Simulation summary

## BaCdBiF (P4/nmm, #129)
PBE results
mean atomic volume: 27.7 Å3/atom

## Ni7Pt (Fm-3m)
EAM (force field) results
mean atomic volume: 11.1 Å3/atom

## zinc-blende GaSb
SCAN results
mean atomic volume: 28.5 Å3/atom

## rutile NiF2
MACE-MPA-0 (machine-learned potential) results
mean atomic volume: 11.3 Å3/atom
experiment: volume = 11.11 Å³/atom (diffraction)

## SiGe (P3m1, #156), at 3 GPa
PBEsol results
mean atomic volume: 20.7 Å3/atom

## TaNb2CN2 (P-6m2, #187), +4.5% biaxial strain in the (0001) plane
PET-MAD-S 1.6 (machine-learned potential) results
mean atomic volume: 12.0 Å3/atom

## D022 TaNi3 (I4/mmm)
PET-OMat-S (machine-learned potential) results
mean atomic volume: 12.3 Å3/atom
experiment: volume = 12.26 Å³/atom (diffraction)

## rutile GeO2 (P42/mnm, #136)
r²SCAN results
mean atomic volume: 9.3 Å3/atom
experiment: volume = 9.21 Å³/atom (diffraction)

## HfTiO2 (R-3m, #166), at 15 GPa
PBEsol results
mean atomic volume: 9.9 Å3/atom

## HfZrVGeO8 (I-4, #82)
MACE-MPA-0 (machine-learned potential) results
mean atomic volume: 10.8 Å3/atom

## ZrHf7Si8 (Pmmm, #47)
r²SCAN results
mean atomic volume: 17.6 Å3/atom

## Na2PdC2 (P-3m1, #164), at 10 GPa
BLYP results
mean atomic volume: 15.5 Å3/atom

## InBN2 (I-42d, #122)
PBE results
mean atomic volume: 9.8 Å3/atom

## GeSi3O8 (C2, #5), at 8 GPa
rigid-ion Morse (force field) results
mean atomic volume: 11.4 Å3/atom

## Sb2Sn2O7 (Fd-3m, #227)
r²SCAN results
mean atomic volume: 13.2 Å3/atom

## MnGa2S4 (I-4, #82)
PET-OMat-S (machine-learned potential) results
mean atomic volume: 22.3 Å3/atom
experiment: MnGa2S4 (C2/c): volume = 20.77 Å³/atom (diffraction)

## Ge3Sn3N8 (R-3m, #166), +2% biaxial strain in the (11-20) plane
PBEsol results
mean atomic volume: 11.9 Å3/atom

## TiTaNbN3 (C2/m, #12)
r²SCAN results
mean atomic volume: 10.3 Å3/atom

## ZrSnO4 (Cmmm, #65)
PBE results
mean atomic volume: 12.8 Å3/atom

## Bi4AsO4Br (C2/m, #12)
PBE results
mean atomic volume: 20.1 Å3/atom

## Zr3SiO8 (Pmm2, #25)
SevenNet-0 (machine-learned potential) results
mean atomic volume: 11.5 Å3/atom

## K2AgF4 (Cmmm)
r²SCAN+D3(BJ) results
remark: doubtful: it relaxed to a cell whose proportions differ from the given one's by over 8%
mean atomic volume: 17.9 Å3/atom
experiment: K2AgF4 (Cmce): volume = 17.95 Å³/atom (200 K, diffraction)

## Ga6AlN3As4 (R3m, #160), +2% biaxial strain in the (0001) plane
PBEsol results
mean atomic volume: 18.1 Å3/atom

## zinc-blende InSb (F-43m)
RPBE results
mean atomic volume: 37.9 Å3/atom
experiment: volume = 33.98 Å³/atom (diffraction)

## CoPt3Al6 (P3m1, #156), +2.4% biaxial strain in the (0001) plane
SevenNet-0 (machine-learned potential) results
mean atomic volume: 16.1 Å3/atom

## 24R-SiC (R3m)
PET-OMAD-S (machine-learned potential) results
mean atomic volume: 10.3 Å3/atom
experiment: volume = 10.37 Å³/atom (24-layer polytype, diffraction)

## Mg3P2 (P-3m1, #164), -0.5% biaxial strain in the (0001) plane
PBEsol results
mean atomic volume: 19.1 Å3/atom
experiment: unstrained Mg3P2 (Pn-3m): volume = 20.75 Å³/atom (diffraction)

## TlPbI2Br (P21/m, #11)
MACE-MPA-0 (machine-learned potential) results
mean atomic volume: 47.1 Å3/atom

## Hf2S3Se (P3m1, #156), at 4 GPa
PBE+D3(BJ) results
mean atomic volume: 20.5 Å3/atom

## BiFeO3 (P4mm), +1.6% biaxial strain in the (001) plane
rev-vdW-DF2 results
mean atomic volume: 13.2 Å3/atom
experiment: unstrained BiFeO3 (R3c): volume = 12.40 Å³/atom (10 K, diffraction)

## Be2Cu (Fd-3m, #227)
PBE results
mean atomic volume: 9.0 Å3/atom

## RuCo3NiSi10 (Cm, #8), +1% uniaxial strain along [010]
r²SCAN results
mean atomic volume: 13.1 Å3/atom